First-principles data

Calculations on W substituting for Mo in Nb2Mo2O11 (space group R-3m) (1 in 4) with r²SCAN+D3(BJ)-ATM yield a calculated widest band gap in the vicinity of the Fermi level of 2.647 eV and a calculated electronic gap between occupied and empty levels of 2.647 eV.

Calculations on Mo_Mg in VMgO3 (space group Cmcm, No. 63) (25% Mo) with HSE06 (remark: doubtful) yield a calculated widest band gap in the vicinity of the Fermi level of 1.548 eV.

Calculations on Sn_Ti in Ruddlesden-Popper TiSr2O4 (1 in 5) with r2SCAN yield a calculated widest band gap in the vicinity of the Fermi level of 2.838 eV and a calculated electronic gap between occupied and empty levels of 2.838 eV. Experimentally, undoped TiSr2O4 (I4/mmm) has a band gap of 3.25 eV (powder, photoelectrochemical photocurrent spectrum).

Calculations on As_i^{0} in In7P2As2Sb3 (space group I-4m2, No. 119) (28-atom cell) with HSE06 yield a calculated widest band gap in the vicinity of the Fermi level of 0.250 eV and a calculated electronic gap between occupied and empty levels of 0.000 eV.

Calculations on Ni substituting for Ge in kesterite Cu2ZnGeS4 (space group I-4) (1 in 5) with HSE06 yield a calculated widest band gap in the vicinity of the Fermi level of 0.798 eV, a calculated electronic gap between occupied and empty levels of 0.000 eV, a total spin moment per cell of 2 Bohr magnetons and a maximum site-projected spin moment of 1.504 Bohr magnetons. Experimentally, undoped Cu2ZnGeS4 (I-4) has a band gap of 2.25 eV (single crystal, spectroscopic ellipsometry at room temperature).

Calculations on B_Ge (site 1 of 3) in triclinic CaGe2O5 (1 in 8) with HSE06 (remark: doubtful) yield a calculated widest band gap in the vicinity of the Fermi level of 2.269 eV.

Calculations on CdPbSeTe (space group R3m, No. 160) with SCAN0 yield a calculated widest band gap in the vicinity of the Fermi level of 2.957 eV and a calculated electronic gap between occupied and empty levels of 2.957 eV.

Calculations on Se substituting for Br in WCl3Br (space group C2/m) (1 in 6) with HSE06+D3(BJ) (remark: doubtful) yield a calculated widest band gap in the vicinity of the Fermi level of 0.793 eV and a total spin moment per cell of 1 Bohr magnetons.

Calculations on As_S in In2BaS2Se2 (space group Cccm, No. 66) (1 in 8) with SCAN+rVV10 (remark: doubtful) yield a calculated widest band gap in the vicinity of the Fermi level of 1.355 eV.

Calculations on NbBr2I2 (space group Immm, No. 71) with evGW0@r²SCAN yield a calculated widest band gap in the vicinity of the Fermi level of 1.881 eV and a calculated electronic gap between occupied and empty levels of 1.881 eV.

With HSE06, we obtain for Ga_In in InHgPSe (space group R3m, No. 160) (14.3% Ga) a calculated widest band gap in the vicinity of the Fermi level of 0.634 eV and a calculated electronic gap between occupied and empty levels of 0.634 eV.

Calculations on As_Se in ZnCd3S2Se2 (space group Cmm2, No. 35) (1 in 8) with HSE06 (remark: doubtful: the run may have ended in a false, metastable or unconverged electronic or spin state) yield a calculated widest band gap in the vicinity of the Fermi level of 1.324 eV and a calculated electronic gap between occupied and empty levels of 0.000 eV.

With PBEsol+D3(BJ), we obtain for Vac_P^{0} (site 1 of 6) in Ga5In2P6As (space group P1, No. 1) (42-atom cell) a calculated widest band gap in the vicinity of the Fermi level of 0.239 eV and a calculated electronic gap between occupied and empty levels of 0.000 eV.

Calculations on MnCrIn2O6 (space group P1, No. 1) with r2SCAN yield a calculated widest band gap in the vicinity of the Fermi level of 0.527 eV and a calculated electronic gap between occupied and empty levels of 0.527 eV.

Calculations on a sheet of Zr6S3Se8Cl (middle pair) with HSE06 (remark: doubtful: the k-mesh, or the interpolation on it, may be too coarse) yield a calculated widest band gap in the vicinity of the Fermi level of 1.030 eV.

Calculations on Pb_Cu in CuAu-ordered AlCuSe2 (space group P-4m2, No. 115) (1 in 8) with HSE06+D3(BJ) yield a calculated widest band gap in the vicinity of the Fermi level of 1.512 eV and a calculated electronic gap between occupied and empty levels of 0.000 eV. Measurements on undoped AlCuSe2 (chalcopyrite, I-42d) find a band gap of 2.67 eV.

Calculations on As_N in ZnBa3N2O (space group P4/mmm, No. 123) (1 in 8) with GW (G0W0 from r²SCAN) yield a calculated widest band gap in the vicinity of the Fermi level of 1.092 eV and a calculated electronic gap between occupied and empty levels of 1.092 eV.

Calculations on MgCaSrPSb (space group Cc, No. 9) with CAM-B3LYP yield a calculated widest band gap in the vicinity of the Fermi level of 4.220 eV and a calculated electronic gap between occupied and empty levels of 4.220 eV.

With HSE06, we obtain for Vac_S^{0} (site 1 of 5) in Zn6S5Se (space group Cm, No. 8) (36-atom cell) a calculated widest band gap in the vicinity of the Fermi level of 2.485 eV and a calculated electronic gap between occupied and empty levels of 2.485 eV.

Calculations on a neutral Mo interstitial in K2MoO2S2 (space group C2/c) (28-atom cell) with DD-RSH-CAM yield a calculated widest band gap in the vicinity of the Fermi level of 3.212 eV, a calculated electronic gap between occupied and empty levels of 3.212 eV, a total spin moment per cell of 2 Bohr magnetons and a maximum site-projected spin moment of 1.309 Bohr magnetons.

With BLYP, we obtain for Sn_Al (site 5 of 6) in Al3P2As (space group Pm, No. 6) (1 in 12) a calculated widest band gap in the vicinity of the Fermi level of 1.328 eV and a calculated electronic gap between occupied and empty levels of 0.000 eV.

Calculations on GeO2 (space group Ima2, No. 46) with r²SCAN0 yield a calculated widest band gap in the vicinity of the Fermi level of 6.861 eV and a calculated electronic gap between occupied and empty levels of 6.861 eV. When GeO2 (rutile, P42/mnm) is measured, the band gap is 4.68 eV (10 K, optical absorption).

With HSE06, we obtain for C_O in zircon VGdO4 (1 in 24) a calculated widest band gap in the vicinity of the Fermi level of 2.690 eV, a calculated electronic gap between occupied and empty levels of 2.690 eV, a total spin moment per cell of 44 Bohr magnetons and a maximum site-projected spin moment of 6.976 Bohr magnetons.

Calculations on a neutral Cu interstitial in CsBiO2 (space group C2/c) (32-atom cell) with HSE06 yield a calculated widest band gap in the vicinity of the Fermi level of 1.314 eV, a calculated electronic gap between occupied and empty levels of 1.314 eV, a total spin moment per cell of 1 Bohr magnetons and a maximum site-projected spin moment of 0.207 Bohr magnetons.

With HSE06, we obtain for Se substituting for P (site 1 of 2) in SrP (space group P-62m) (1 in 18) a calculated widest band gap in the vicinity of the Fermi level of 0.473 eV and a calculated electronic gap between occupied and empty levels of 0.000 eV.

Calculations on In_i^{0} in Ga2InP3 (space group C2, No. 5) (36-atom cell) with HSE06 yield a calculated widest band gap in the vicinity of the Fermi level of 1.111 eV and a calculated electronic gap between occupied and empty levels of 0.000 eV.

Calculations on Ba2GeO4 (space group I4/mmm, No. 139) with AM05 yield a calculated widest band gap in the vicinity of the Fermi level of 2.546 eV and a calculated electronic gap between occupied and empty levels of 2.546 eV.

With HSE06, we obtain for Ag_K in ZnK2O2 (space group Ibam, No. 72) (1 in 12) a calculated widest band gap in the vicinity of the Fermi level of 3.010 eV and a calculated electronic gap between occupied and empty levels of 3.010 eV.

With HSE06, we obtain for P_Se in chalcopyrite InAgSe2 (1 in 20) a calculated widest band gap in the vicinity of the Fermi level of 0.794 eV and a calculated electronic gap between occupied and empty levels of 0.000 eV. Experimentally, undoped InAgSe2 (chalcopyrite, I-42d) has a band gap of 1.2 eV (298 K).

Calculations on In_Si in scheelite-type ZrSiO4 (1 in 10) with PBEsol yield a calculated widest band gap in the vicinity of the Fermi level of 4.207 eV and a calculated electronic gap between occupied and empty levels of 0.000 eV. As measured, undoped ZrSiO4 (phase not stated) has a band gap of 6.5 eV.

Calculations on a neutral Sr vacancy (12-fold site) in BaSr8As6 (space group R-3) (30-atom cell) with HSE06 yield a calculated widest band gap in the vicinity of the Fermi level of 1.196 eV and a calculated electronic gap between occupied and empty levels of 0.000 eV.

With r2SCAN, we obtain for Vac_Si^{0} in SnGe2Si3N8 (space group R3m, No. 160) (28-atom cell) a calculated widest band gap in the vicinity of the Fermi level of 2.253 eV and a calculated electronic gap between occupied and empty levels of 0.000 eV.